First-principles data

crystal & space group & system & theory & atomic volume [Å^3/atom] & observed \\
\hline
orthorhombic As$_2$Te$_5$ & Fdd2, orthorhombic & - & DFT (LDA) & 35.9 & - \\
SrPb4Se5 & Immm & - & GAM & 32.5 & - \\
trigonal Mg$_3$Cd$_3$Se$_5$Te & P3m1, trigonal & uniaxially strained by -1.6% along [0001] & DFT (r2SCAN) & 28.4 & - \\
monoclinic Bi$_2$AsS$_2$ & C2/m, monoclinic & - & DFT (LDA) & 24.4 & - \\
cubic platinum (Pt) & Fm$\bar{3}$m, cubic & - & DFT (PBEsol) & 15.0 & volume = 15.08 Å³/atom (diffraction) \\
tetragonal hafnium germanate (HfGeO$_4$) & I4$_1$/a, tetragonal & under biaxial strain of -1.2% in the (001) plane & SevenNet-l3i5 (machine-learned potential) & 10.4 & unstrained HfGeO4 (I41/a): volume = 10.34 Å³/atom (diffraction) \\
CuAu-type copper gallium sulfide & - & - & DFT (LDA) & 18.0 & CuGaS2 (I-42d): volume = 18.72 Å³/atom (diffraction) \\
monoclinic Ca$_4$Au$_2$BiP & P2/m, monoclinic & - & DFT (r2SCAN) & 24.8 & - \\